Crystal, Symmetry, System, Theory, Remark, Result, expt.
HfZrO4, P-4m2, Co on Hf's site, "r2SCAN, against HSE06's band edges", -, donor ionisation energy (EC − ED) 4.58 eV; EA − EV 1.48 eV; distance of the deepest charge transition level from the closer band edge 2.41 eV, -
ζ-Cu10Sn3, #176, -, r²SCAN, -, modulus of rigidity 47 GPa; Young's modulus of elasticity 126 GPa, -
ordered Hg0.25Zn0.75Se, #215, -, LDA, -, ρ_calc 6.43 g/cm³; decomposition energy ΔEd (compound minus competing phases) 14 meV per atom, -
Au2Na3Sn, #42, -, r²SCAN, -, E_f -0.34 eV atom⁻¹, -
wurtzite GaN, P63mc, interstitial Cu, a hydrogen-like model (on r2SCAN's band mass), a hydrogen-like estimate, depth of the defect donor level below the conduction band edge (DD-RSH-CAM functional) 0.03 eV, -
InY3(10-13) surface, #194, -, PBEsol, -, E_surf 1.16 J/m², -
monoclinic O2Zr, -, -, "the study of doping limits (r2SCAN, against HSE06's band edges)", -, "upper limit of the Fermi level under n-type doping, measured down from the CBM -0.43 eV; p-type doping limit relative to the valence band maximum 1.10 eV", -
Sr20Au7InO32, I-42m, -, r2SCANh, -, cell volume per atom 15.0 A^3/atom, -
AgC2N3(10-10) surface, #152, -, r2SCAN+rVV10, -, E_surf 0.21 J/m², -
In5Ru6W, #65, -, r²SCAN, -, E_f -0.04 eV atom⁻¹, -
GeO3Pb, #148, -, r²SCAN, -, E_f -1.65 eV atom⁻¹, -
FeGaO4, #14, -, r²SCAN, -, net magnetic moment μ 0.00 μB/atom, -
Ni4Sn2Sr, #140, -, PBEsol, -, net magnetic moment μ 0.00 μB/atom, -
MgNb2O6(100) surface, #136, -, r2SCAN+rVV10, -, E_surf 1.27 J/m², -
ordered Zr0.5Ti0.5O2, #18, -, HSE06, -, calculated direct gap Eg^dir 4.35 eV; calculated SOC-corrected band gap 4.35 eV, "Zr0.5Ti0.5O2 (alloy, Pbcn): band gap 3.65 eV (diffuse reflectance at room temperature)"
Cu2Sb2Sr(110) surface, #129, -, r2SCAN+rVV10, -, E_surf 0.81 J/m², -
ordered Hg0.5Zn0.5O, #166, -, DD-RSH-CAM with spin-orbit coupling, -, calculated E_gap 3.08 eV, -
CuGdSb2(101) surface, #129, -, r²SCAN, -, E_surf 0.79 J/m², -
ZrTe3, P21/m, (001) surface, r²SCAN, -, H adsorption energy (r2SCAN) 0.75 eV, -
Ti4MoTe4, I4/m, (130) surface, PBEsol, -, E_surf 0.61 J/m², -
BiCaRh, #62, -, r2SCAN+rVV10, -, cell volume per atom 22.8 A^3/atom, -
PtCu24Al7, Imm2, -, r²SCAN, -, E_f -0.19 eV atom⁻¹, -
perovskite AlCTi3, -, -, r2SCAN+rVV10, -, E_f -0.67 eV atom⁻¹, -
CsO8V3, #11, -, r²SCAN, -, E_f -2.54 eV atom⁻¹, -
half-Heusler MnPtSb, -, neutral Mn vacancy, r²SCAN, -, vacancy-induced change in total magnetic moment -5.35 μB, -
BaGa2Mg5(130) surface, #71, -, r²SCAN, -, E_surf 0.79 J/m², -
BaLaO, #129, -, r²SCAN, -, E_f -2.03 eV atom⁻¹, -
C4TaTi4, #12, -, r²SCAN, -, net magnetic moment μ 0.00 μB/atom, -
MoO4Zn(001) surface, #13, slab: large, the study of adsorption in HSE06 (starting from r2SCAN's structures), -, CO adsorption energy (HSE06) -0.47 eV, -
Gd3InO6, #206, "ion: O, by: vacancy, directions: 1", "a search for hops corrected in HSE06 (with a learned potential, which alone relaxed some or all structures)", here with no correction for the supercell's size, HSE06 migration energy for vacancy-mediated O diffusion along the most favorable pathway 0.82 eV, -
AlFe4Ge, #12, -, r2SCAN+rVV10, -, modulus of rigidity 73 GPa; Young's modulus of elasticity 190 GPa, -
AsCuGeHf(001) surface, #129, -, the study of adsorption in the RPA (on RPBE's orbitals and structures), -, "E_top − E_other for CO (RPA, most favorable other site) -0.54 eV", -